Compound  Symmetry  experiment  Method  R2SCAN gap without the coupling [eV]
Cs₃KCd₂Pb₂  Pm, monoclinic  -  r2SCAN meta-GGA  0.49
BiHg₄Se₂Cl₅  P2₁/c, monoclinic  band gap = 2.53 eV (powder, diffuse reflectance)  r2SCAN meta-GGA  2.58
Cs₃Ca₂PaSe₆  C2/m, monoclinic  -  r2SCAN meta-GGA  2.04
Fr₃K₂AgSb₂  R3̄m, rhombohedral  -  r2SCAN meta-GGA  1.29
GeOSe  C2  -  r2SCAN meta-GGA  1.92
Li₂YAsO  P4/mmm, tetragonal  -  r2SCAN meta-GGA  0.27
BaSrZnTe3  Pnma  -  r2SCAN meta-GGA  1.72
BaLaAuTe₃  P2₁/m, monoclinic  -  r2SCAN meta-GGA  0.75